Computed values

monoclinic DySi3O in P21/m / r2SCAN+rVV10 / cell volume per atom 18.8 Å3/atom
trigonal Ge2Nb2N5 in P-3m1 / r2SCAN / cell volume per atom 11.6 Å3/atom
rhombohedral As3Te2 in R-3m / optB86b-vdW / cell volume per atom 24.5 Å3/atom
rhombohedral BaMo6O12 in R-3 / r2SCAN / cell volume per atom 12.5 Å3/atom
tetragonal ZrTiRu2Rh2Al2 in P-4m2 / HSE06 / cell volume per atom 14.4 Å3/atom
monoclinic V4Mo2O15 in C2/m / r2SCAN+U / cell volume per atom 13.1 Å3/atom
triclinic CaCo6O12 in P-1 / r2SCAN+U / cell volume per atom 11.8 Å3/atom
tetragonal ZnBe3Te4 in I-42m / r2SCAN+rVV10 / cell volume per atom 23.7 Å3/atom
tetragonal MgZnS2 in P-4m2 / r2SCAN / cell volume per atom 21.1 Å3/atom
MgNiMnF6 in Pmn21 / r2SCAN+U / cell volume per atom 11.7 Å3/atom
rock-salt CdTe / r2SCAN+rVV10 / cell volume per atom 27.6 Å3/atom [observed: CdTe (F-43m): volume = 34.01 Å³/atom (diffraction)]
orthorhombic Fr2ZrO3 in Cmce / PBEsol / cell volume per atom 25.3 Å3/atom